| compound | symmetry | system | method | volume [Å³ per atom] | expt. |
|---|---|---|---|---|---|
| Zr₃Ta₃Ga₄ | #38 | (001) plane strained biaxially by -0.8% | DFT-PBE | 18 | - |
| half-Heusler LuPdBi | #216 | - | DFT-r2SCAN | 24 | - |
| RbLuSbI | #160 | at 4 GPa | DFT-PBEsol | 32 | - |
| CsN₂ | #139 | - | DFT-r2SCAN | 26 | - |
| Cu2InGaO4 | P-6m2 | -0.75% uniaxial strain along [0001] | BLYP+D3(BJ) | 13 | - |
| TiVGe₂Si₂ | #22 | - | DFT-PBE | 14 | - |
| B2 TaRu | #221 | - | WC | 16 | volume = 16.19 Å³/atom (diffraction) |
| Ge₃NiP₃ | #4 | - | DFT-PBE | 18 | - |
| Bi₃Te₂Se | #156 | - | PET-MAD-S 1.6+D3(BJ) (machine-learned potential) | 33 | - |
| Mg₃CTe | #221 | - | DFT-PBEsol | 18 | - |
| ScNbSe4 | P-6m2 | - | DFT (LDA) | 22 | - |
| TiMoSe₄ | #187 | - | PBE+D3(BJ) | 20 | - |
| SrTiO₃ | #160 | - | DFT-PBEsol | 12 | SrTiO3 (Pm-3m): volume = 11.91 Å³/atom (diffraction) |
| Nb₈Al₂C₃N₃ | #164 | +1.5% strain applied along the [0001] axis | MACE-MPA-0 (machine-learned potential) | 13 | - |
| SnPt2Te6 | P-3m1 | - | PBE+D3(BJ) | 26 | - |
| MgCdGa₄O₈ | #216 | - | SevenNet-l3i5 (machine-learned potential) | 11 | - |